{"formula": "MgLa2ZrO6", "sg": "R-3, rhombohedral", "case": "(0001)-plane biaxial strain: +0.5%", "xc": "GAM", "atomic volume [Å³/atom]": 13.8}
{"formula": "tantalum pentoxide", "sg": "Pbam, orthorhombic", "case": "+1% [100] uniaxial strain", "xc": "DFT-PBEsol", "atomic volume [Å³/atom]": 17.5, "observed": "unstrained Ta2O5 (Pmmm): volume = 12.73 Å³/atom (diffraction)"}
{"formula": "La2Te2S", "sg": "R-3m, rhombohedral", "case": "(0001)-plane biaxial strain: +1.5%", "xc": "rev-vdW-DF2", "atomic volume [Å³/atom]": 35.3}
{"formula": "HfZr2Ti2O10", "sg": "R3m, rhombohedral", "xc": "DFT-PBEsol", "atomic volume [Å³/atom]": 10.1}
{"formula": "CaZrSiGeO7", "sg": "P1, triclinic", "case": "(001)-plane biaxial strain: -0.8%", "xc": "SG4", "atomic volume [Å³/atom]": 12.8}
{"formula": "Hf3VN", "sg": "Pm-3m, cubic", "xc": "DFT-r2SCAN", "atomic volume [Å³/atom]": 16.8}
{"formula": "Hf4SnS3Se7", "sg": "P3m1, trigonal", "case": "-0.8% [1-100] uniaxial strain", "xc": "rev-vdW-DF2", "atomic volume [Å³/atom]": 24.1}
{"formula": "InB3Al4N8", "sg": "R3m, rhombohedral", "xc": "DFT-PBEsol", "atomic volume [Å³/atom]": 9.3}
{"formula": "Ba5Hf4Se13", "sg": "I4/mmm, tetragonal", "xc": "DFT-r2SCAN", "atomic volume [Å³/atom]": 29.2}
{"formula": "InAlBAs3", "sg": "P3m1, trigonal", "case": "P3m1 atomic arrangement with 33% mixed pairs", "xc": "DFT-r2SCAN", "atomic volume [Å³/atom]": 21.6}
{"formula": "MgSnH6", "sg": "P312, trigonal", "xc": "PET-MAD-S 1.6 (machine-learned potential)", "atomic volume [Å³/atom]": 11.0}
{"formula": "Rb2LiAuH6", "sg": "I4/mmm, tetragonal", "case": "+0.5% [100] uniaxial strain", "xc": "DFT-HSE06", "atomic volume [Å³/atom]": 16.5}